DFT results

At the GGA-PBEsol level, a substitutional Sb impurity at the S site in NaCl-type cadmium sulphide (site fraction 1/16) shows a lattice constant a of 5.431 Å, a mean distance from the doped site to its 6 nearest neighbours of 2.830 Å and a change in volume per atom of 2.231 %.
According to GGA-PBEsol, In2Al5AsSb6 (Cm) has a lattice constant a of 19.03 Å, a lattice constant b of 4.379 Å, a lattice constant c of 10.69 Å, a density of 4.697 g/cm³, a mean distance to the nearest neighbour of 2.632 Å and a β of the conventional cell of 111.8 °.
According to r²SCAN, tetragonal Al<sub>2</sub>As<sub>2</sub>GaSb (I-4m2, No. 119) has a lattice constant a of 4.133 Å, a lattice constant c of 17.54 Å, a density of 4.382 g/cm³, a mean distance to the nearest neighbour of 2.508 Å and a shortest distance between two atoms of 2.483 Å.
Experimentally, B2CaLi4O6 (Pnnm) has a = 8.095 Å (powder, diffraction, on the paper's own axes). At the GGA-PBE level, orthorhombic B<sub>2</sub>CaLi<sub>4</sub>O<sub>6</sub> (Pnnm, No. 58) shows a lattice constant a of 8.130 Å, a lattice constant b of 9.318 Å, a lattice constant c of 3.505 Å, a density of 2.319 g/cm³, a mean distance to the nearest neighbour of 1.643 Å and a mean distance from Ca to its 6 nearest neighbours of 2.377 Å.